First-principles data

According to GW (G₀W₀@r²SCAN), Sc2O2S in P6_3/mmc has a calculated band gap of 3.9 eV.

At the HSE06 level, Rh2UO6 in P42/mnm shows a calculated band gap of 2.1 eV.

At the HSE06 level, C15H15F3O in P2_1 shows a calculated band gap of 4.6 eV.

According to HSE06, PuHCl4 in P-1 has a calculated band gap of 3.4 eV.

According to HSE06, Y2(CN2)NCl in Cmmm has a calculated band gap of 3.0 eV.

According to HSE06, K3InV2Cl9 in P-3m1 has a calculated band gap of 0.3 eV.

At the HSE06 level, C18H12BrNO3 in P1 shows a calculated band gap of 3.2 eV.

At the HSE06 level, SrFeP2O7 in P2_1/c shows a calculated band gap of 4.2 eV.

In the lab, TaSe2 (P63/mmc) shows a band gap of 0 eV (a metal, no gap). According to HSE06, 2H-TaSe2 in P6_3/mmc has a calculated band gap of 0.5 eV.

At the HSE06 level, Ra2PdO3 in Immm shows a calculated band gap of 1.4 eV.

According to HSE06, Ni3TiSe2S2 in Cmm2 has a calculated band gap of 1.1 eV.

According to HSE06, ZrRuIrGa in F-43m has a calculated band gap of 0.3 eV.